Computed values

| crystal | symmetry | functional | atomic volume [A^3/atom] | experimental value |
|---|---|---|---|---|
| La5Sn4 | Cmce | DFT (PBE) | 34 | La5Sn4 (Pnma): volume = 32.83 Å³/atom (diffraction) |